Computed values

A (110)-oriented surface of Ta₄MoFe (P4/mmm) was studied in DFT (r2SCAN), where its work function equals 4.61 eV.

Within DFT (r2SCAN), the (111) surface of MoCoAs (Pnma) is found to have a work function of 4.34 eV.

A (103)-oriented surface of NbAs (niobium arsenide) (I4₁md) was studied in DFT (r2SCAN), where its surface energy γ equals 1.96 J m-2.

CaSbS₂Br (C2/m) was studied in the RPA on formation and cohesion (on r²SCAN's orbitals), where its RPA cohesive energy equals 3.51 eV/atom and its formation energy from exact exchange plus RPA correlation (EXX+RPA) equals -1.32 eV/atom.

A (010)-oriented surface of Zn₃Te₂S (Cc) was studied in r²SCAN+rVV10, where its surface energy γ equals 0.48 J m-2.

SrV₄O₁₀ (P1̄) was studied in hybrid DFT (HSE06), where its formation energy equals -2.65 eV/atom.

Within DFT (r2SCAN), chalcopyrite copper gallium sulfide is found to have a modulus of elasticity in shear of 39 GPa and an E of 103 GPa.

Within DFT (r2SCAN), LiSbSe₂ (R3̄m) is found to have a mass per unit volume of 5.12 g cm⁻³, a formation energy with respect to competing phases of 19 meV per atom and an atomization energy per atom of 2.99 eV/atom.

Within DFT (r2SCAN), SrTe2 (I4/mcm) is found to have an average volume per atom of 35.2 A^3/atom.

chalcopyrite silver aluminum selenide was studied in DFT (r2SCAN), where its average volume per atom equals 24.6 A^3/atom. When it is measured, the volume is 23.83 Å³/atom (diffraction).

NiMnSc₂O₆ (R3) was studied in r²SCAN+U, where its mass per unit volume equals 4.74 g cm⁻³ and its formation energy with respect to competing phases equals 42 meV per atom.

CePtSb (F-43m) was studied in DFT (r2SCAN), where its modulus of elasticity in shear equals 35 GPa and its E equals 95 GPa.

LaAlSi₂ (P3̄m1) was studied in DFT (r2SCAN), where its mass per unit volume equals 4.24 g cm⁻³, its formation energy with respect to competing phases equals -5 meV per atom, its atomization energy per atom equals 4.78 eV/atom and its electronic density of states at the Fermi level N(EF) equals 0.29 per eV per atom.

L21 Co₂MnSn was studied in DFT (r2SCAN), where its formation energy equals -0.13 eV/atom. In the lab, Co2MnSn (Fm-3m) shows a formation enthalpy of -62.41 kJ/mol (powder, 298 K, high-temperature direct synthesis calorimetry).

Within derived from r²SCAN and from AFQMC on cohesion (with the RPA's size correction), β-magnesium pyrophosphate is found to have a cohesive energy per unit volume (AFQMC) of 0.5129 eV/Å³.

NaCaAsO₄ (Pnma) was studied in DFT (r2SCAN), where its net magnetization equals 0.00 μB per atom.

Within DFT (r2SCAN), a (110)-oriented surface of chalcopyrite CuBS₂ is found to have an ionization potential (IP) of 5.54 eV.

Within r²SCAN+U, ZrV₃O₉ (Cc) is found to have an average volume per atom of 17.0 A^3/atom.

chalcopyrite CdGeP2 (I-42d) was studied in the RPA on a second structure type (on r²SCAN's orbitals), where its ΔE_RPA (α-NaFeO₂ type − this phase) equals 309 meV per atom and its abs(ΔE_RPA) relative to the alpha-NaFeO₂-type phase equals 309 meV per atom.

Within r²SCAN+rVV10, MgGeF₆ (magnesium hexafluorogermanate) (R3̄) is found to have a modulus of elasticity in shear of 43 GPa and an E of 93 GPa.

ScAsS₄ (P1̄) was studied in DD-r²SCANH with spin-orbit coupling, where its DD-r²SCANH Eg(min. direct) − Eg(fundamental) equals 0.05 eV.

A (201̄)-oriented surface of Sc₃PtGe₃ (C2/m) was studied in DFT (r2SCAN), where its surface energy γ equals 1.07 J m-2.

Within AFQMC on cohesion (with the RPA's size correction), CaSi₆N₈ (Imm2) is found to have an AFQMC cohesive energy of 5.86 eV/atom and a correlation share of E_coh of 36.7 %.

Y₄Ga₂O₉ (P2₁/c) was studied in G0W0 with spin-orbit coupling, where its theoretical band-gap energy equals 6.03 eV.

Sc₄Ir₇Si₆ (Im3̄m) was studied in DFT (r2SCAN), where its Ir d partial DOS at EF equals 0.4053 per eV per Ir atom.

Within DFT (r2SCAN), inverse trirutile Cr₂WO₆ is found to have a net magnetization of 0.00 μB per atom.

Within DFT (r2SCAN), Ni₂GaGe₃ (P4̄m2) is found to have a formation energy of -0.20 eV/atom.

perovskite-type CdVO₃ was studied in DFT (r2SCAN), where its theoretical band-gap energy equals 0.00 eV.

VCr₂C₂ (Cmc2₁) was studied in DFT (r2SCAN), where its net magnetization equals 0.00 μB per atom.

The (011) surface of MgSO4 (Pnma) was studied in r²SCAN+rVV10, where its surface energy γ equals 0.78 J m-2.

FeOCl (iron oxychloride) (Pmmn) (transition: Néel) was studied in HSE06 fit to orders, where its mean-field Néel temperature T_N from HSE06 energy mapping equals 372 K and its θCW (HSE06, fit to magnetic configurations) equals -414 K.

Within hybrid DFT (HSE06), ordered AgInSe₀.₅S₁.₅ (C2) is found to have a theoretical smallest direct gap of 1.34 eV and a theoretical energy gap including spin-orbit interaction of 1.33 eV.